At the PET-MAD-S 1.6 (machine-learned potential) level, Cd6S2Se3Te [Pm] shows a volume of 28.6 Å³/atom. At the DFT-r2SCAN level, Mg2LiAlTe4 [I-42m] shows a computed energy gap of 3.00 eV. According to v2-sregTM, Sn3Ni3Au [#8] has a D(E) averaged from about 0.2 eV below to about 0.2 eV above EF of 0.461 states/eV per atom. At the rVV10 level, C2F6Hg2O6S2 [P-1] (at 3 GPa) shows a volume of 12.9 Å³/atom. Measurements on C2F6Hg2O6S2 (P-1) at ambient pressure find a volume of 15.53 Å³/atom (diffraction). At the r2SCAN+D3(BJ)-ATM level, C18Br2F10N2S2 [P21/c] (at 8 GPa) shows a computed minimum direct band gap of 1.686 eV. At the AM05 level, W4Ge3Si5 [Cm] (+2.4% biaxial strain in the (010) plane) shows a volume of 14.5 Å³/atom. According to rVV10, C4H4I2 [#2] has a computed minimum direct band gap of 2.589 eV. At the SevenNet-l3i5 (machine-learned potential) level, Nb2V3 [#166] shows an enthalpy of formation of 0.04 eV atom⁻¹.